Calculated properties

DFT-PBEsol gives cubic scandium(III) nitride a density of 4.397 g/cm³, a mean distance to the nearest neighbour of 2.233 Å, a lattice constant a of 4.466 Å and a mean distance from the Sc site to its 6 nearest neighbours of 2.233 Å. Experiment gives it a density of 4.21 g/cm³ (cubic, theoretical (fully dense) density) and a = 4.5 Å (diffraction).